Computed values

At the LDA level, BaSrHf2O6 (space group Fm-3m, No. 225) shows a bulk modulus K of 184 GPa.
At the PBEsol level, Ba2ZnWO6 (space group Fm-3m) (-1.2% uniaxial strain along [110]) shows a theoretical density of 7.815 g/cm³, an average nearest-neighbor distance ⟨dNN⟩ of 2.125 angstrom, a shortest O–neighbor distance in the first coordination shell of 1.927 angstrom, a d_max from O to its first coordination shell of 2.141 angstrom and a mean lateral strain ε_lat of 0.371 %.
At the PBEsol level, MgScGaO4 (space group R3m) shows a calculated band gap of 3.22 eV.
At the r2SCAN level, CaSnCdO3 (space group P4mm, No. 99) shows an average electron effective mass of 0.42 mₑ.
In the lab, GaS (P63/mmc) shows a volume of 21.57 Å³/atom (diffraction). At the PET-MAD-S 1.6+D3(BJ) (machine-learned potential) level, GaS (space group R-3m, No. 166) shows a volume of 21.4 Å^3/atom.
At the r2SCAN level, PaCl4 (space group I41/amd, No. 141) (lattice fixed to that of PaBr4) shows a largest local magnetic moment (spin contribution) of 0.951 Bohr magnetons.
At the PBE+D3(BJ) level, TiSnS3Se (space group P3m1, No. 156) shows a formation energy of -0.86 eV per atom.
According to EAM (force field), Ni2PtPd (space group I4/mmm, No. 139) has a Voigt–Reuss–Hill shear modulus of 55.73 GPa, an isotropic Young's modulus in the Voigt–Reuss–Hill (VRH) scheme of 153.0 GPa, an elastic stiffness c11 of 250.0 GPa, an elastic stiffness c12 of 166.7 GPa, an elastic stiffness c13 of 183.6 GPa and an elastic stiffness c33 of 229.8 GPa.
According to PBE, La2YScO6 (space group P3m1, No. 156) has a total (electronic + ionic) dielectric constant of 70.1.
According to r²SCAN+rVV10, FeNiSi4 (space group R-3m, No. 166) has a DOS near EF (about ±0.2 eV) of 0.386 states/eV per atom.
At the PBE level, ZnZr2NiIn (space group Cmmm, No. 65) shows a volume of 18.3 Å^3/atom.
At the PBEsol level, CsPbBr2Cl (space group P4/mmm, No. 123) ((100) in-plane biaxial strain of +1.6%) shows a volume of 40.0 Å^3/atom.
According to PBEsol, Ag3Cu3Sn2 (space group Pmm2, No. 25) has a volume of 16.3 Å^3/atom.
According to PBE, AgCu2Sn (space group P4/mmm, No. 123) has a bulk modulus K of 97 GPa.
At the PET-OMat-S (machine-learned potential) level, CoNi3GeSi3 (space group Pm, No. 6) shows a formation energy of -0.43 eV per atom.
According to MACE-MPA-0 (machine-learned potential), TiVO4 (space group Cmmm) (+2% biaxial strain in the (001) plane) has a volume of 10.8 Å^3/atom.
Measurements on unstrained GeSe (orthorhombic, Pnma) find a density of 5.6 g/cm³ (298 K). At the PBEsol level, rock salt GeSe ((001) in-plane biaxial strain of +3%) shows a theoretical density of 5.539 g/cm³, an average nearest-neighbor distance ⟨dNN⟩ of 2.774 angstrom, a shortest Se–neighbor distance in the first coordination shell of 2.774 angstrom, a d_max from Se to its first coordination shell of 2.862 angstrom and a perpendicular strain ε⊥ along the (001) normal of -0.197 %.
At the rev-vdW-DF2 level, SnWSe4 (space group P-6m2, No. 187) shows a DOS near EF (about ±0.2 eV) of 0.319 states/eV per atom.
According to MACE-MPA-0+D3(BJ) (machine-learned potential), Zn2GaAl3O8 (space group Cm, No. 8) has a formation energy of -2.50 eV per atom.
According to PET-OMAD-S (machine-learned potential), WCrSi4 (space group Cmmm, No. 65) ((001) in-plane biaxial strain of +1.6%) has a volume of 12.9 Å^3/atom.
Experiment gives ZrRu (Pm-3m) a volume of 17.21 Å³/atom (diffraction). According to vdW-DF-cx, B2 ZrRu (space group Pm-3m, No. 221) has a volume of 17.0 Å^3/atom.
According to PBE, CdCuAl4O8 (space group F-43m) (-1% biaxial strain in the (001) plane) has a net magnetic moment μ of 0.07 Bohr magnetons per atom.
According to PBE, Li4Au2GePb (space group R3m) has a volume of 17.1 Å^3/atom.
At the PBE level, CsTiBr3 (space group P63/mmc, No. 194) (uniaxial [1-100] strain of +3%) shows a DOS near EF (about ±0.2 eV) of 0.717 states/eV per atom, a spin polarisation of the electronic states near the Fermi level of 82.50 %, a largest local magnetic moment (spin contribution) of 1.151 Bohr magnetons, an energy difference ΔE with respect to the unstrained lattice of 1.064 meV atom⁻¹ and a uniaxial normal stress (compression negative) of 0.434 GPa.
At the PBEsol level, Zn2InScO5 (space group P63/mmc, No. 194) shows a volume of 12.5 Å^3/atom.
At the LDA level, FeO (space group I-4m2, No. 119) (at a pressure of 4.5 GPa) shows a net magnetic moment μ of 0.00 Bohr magnetons per atom.
At the PBEsol level, Ga7Te10 (space group R32, No. 155) (uniaxial [1-100] strain of +1.2%) shows a calculated minimum direct energy gap of 0.849 eV.
According to r2SCAN, a 2D sheet of GeTe (strained +2% along both in-plane axes) has a lowest ω_opt(Γ) (< 0 if imaginary) of 66.17 cm-1.
Experimentally, BaSnO3 (Pm-3m) has an electron mass of 0.35 m_e (film, 9e+19 carriers per cm³, La-doped, heteroepitaxial on SrTiO3, IR spectroscopy). At the GLLB-SC level, cubic BaSnO3 (uniaxial [001] strain of +1%) shows an average electron effective mass of 0.22 mₑ.
According to PBE, Ta3NbC4 (space group Pmmm) has a formation energy of -0.64 eV per atom.
In the lab, unstrained ZrO2 (phase not stated) shows an electronic permittivity of 4.8 (refractive index squared), a refractive index of 2.2 (at 633 nm) and a size of the birefringence of 0.07. According to PBEsol, anatase-type ZrO2 (uniaxial [001] strain of +1.5%) has a lowest ω_opt(Γ) (< 0 if imaginary) of 119.6 cm-1, an average electronic part of the relative permittivity of 4.471, a directionally averaged long-wavelength refractive index of 2.114 and a birefringence n∥ − n⊥ relative to the optic axis of -0.048.
At the r2SCAN level, Zr3Ge3Si6N16 (space group P1, No. 1) shows a volume of 12.4 Å^3/atom.